DFT results

Crystal  Symmetry  measured  Method  V/N [Å³/atom]
AgO4I  I-42m  AgO4I (I41/a): volume = 14.51 Å³/atom (diffraction)  PBE+D3(BJ)  16.1